Computed values

| Compound | Symmetry | Case | Theory | Remark | Result | measured |
|---|---|---|---|---|---|---|
| rhombohedral Ga₂In₂S₃Se | R3m | - | SevenNet-0+D3(BJ) (machine-learned potential) | - | volume 24.9 Å³/atom | - |
| tetragonal GaMn₂AgSe₄ | I4̄2m | - | PET-OMat-S+D3(BJ) (machine-learned potential) | not the ground state | bulk modulus 56 GPa | - |
| trigonal InHgRbBr₆ | P312 | - | r2SCAN+D3(BJ)-ATM | - | formation energy -1.25 eV/atom | - |
| B20 AlPt | P2₁3 | (111) biaxial strain, ε = -1.6% | EAM (force field) | without LO-TO splitting | highest zone-center phonon 314 cm-1 | - |
| Nb3W | Pm-3n | +1.12% shear strain between [001] and [110] | DFT-HSE06 | - | calculated band gap 0.00 eV | - |
| Ca2Co4B4ON | Cmmm | +2.4% uniaxial strain along [100] | DFT-r2SCAN | - | longest distance from O to its first shell of neighbours 1.559 Å; mean transverse strain -0.493 % | - |
| rhombohedral Hg₃CdSTe₃ | R3m | - | DFT-HSE06 | - | calculated smallest direct gap 0.301 eV; hole mass (harmonic mean over directions) 0.137 m_e | - |
| monoclinic In₄PAsSb₂ | Cm | - | DFT-PBEsol | - | formation energy -0.10 eV/atom | - |
| orthorhombic Al₃W | Pmm2 | - | DFT-PBEsol | - | volume 15.1 Å³/atom | - |
| tetragonal CuSrAsF | P4/nmm | - | SevenNet-0 (machine-learned potential) | - | volume 18.6 Å³/atom | - |
| α-BeBr₂ | - | - | r2SCAN+D3(BJ) | - | density 3.539 g/cm³; mean distance to the nearest neighbour 2.189 Å; lattice constant a 5.512 Å; lattice constant b 10.40 Å; lattice constant c 5.526 Å; mean distance from the Br site to its 2 nearest neighbours 2.189 Å | density = 3.465 g/cm³ (orthorhombic, 298 K), a = 5.569, b = 10.405, c = 5.543 Å (diffraction, on the paper's own axes) |
| trigonal ZrAl₂BaO₆ | P3̄m1 | constrained to the PbAl₂ZrO₆ lattice | DFT-HSE06 | - | calculated smallest direct gap 3.873 eV | - |
| tetragonal RuVSi | I4mm | - | DFT-PBEsol | without LO-TO splitting | highest zone-center phonon 395 cm-1 | - |
| trigonal RhRbS₂ | P3̄m1 | - | r2SCAN+D3(BJ)-ATM | - | lowest optical phonon at the zone centre (negative if imaginary) 77.95 cm⁻¹; mean electronic relative permittivity 8.503; long-wavelength refractive index (mean over directions) 2.916 | - |
| hexagonal BiInTi₆ | P6̄m2 | - | DFT-PBEsol | without LO-TO splitting | highest zone-center phonon 262 cm-1 | - |
| trigonal AlGaIn₂P₄ | P3m1 | - | DFT-r2SCAN | - | lowest optical phonon at the zone centre (negative if imaginary) 47.71 cm⁻¹; mean lattice thermal conductivity at 300 K 31.81 W/(m K); lattice thermal conductivity across the c axis at 300 K 36.18 W/(m K); lattice thermal conductivity along the c axis at 300 K 23.07 W/(m K); mean lattice thermal conductivity at 300 K with a single isotope of each element 32.16 W/(m K) | - |